Calculated properties

crystal & space group & case & theory & atomic volume [Å^3/atom] & expt. \\
\hline
Cr2BiTe6 & P-31m & spins alternating (0001) planes & GGA-PBEsol & 27.4 & - \\
half-Heusler NbIrGe & F-43m & - & HSE & 17.7 & NbIrGe (Pnma): volume 15.52 Å³/atom (diffraction) \\
Cd$_{2}$ZnSe$_{3}$ & #156 & - & Stillinger-Weber (force field) & 25.9 & - \\
MgCdCl2 & P63/mmc & - & optB86b-vdW & 27.5 & - \\
Ti$_{3}$W$_{3}$C$_{4}$ & #156 & - & MACE-MPA-0 (machine-learned potential) & 12.1 & - \\
Sc$_{2}$Se$_{2}$Te & #71 & -1% equibiaxial strain in (001) & GGA-PBEsol & 25.5 & - \\
Sr$_{2}$CuFeO$_{3}$S & #129 & - & MACE-MPA-0 (machine-learned potential) & 15.4 & - \\
La$_{2}$S$_{2}$Te & #164 & - & r²SCAN & 30.5 & - \\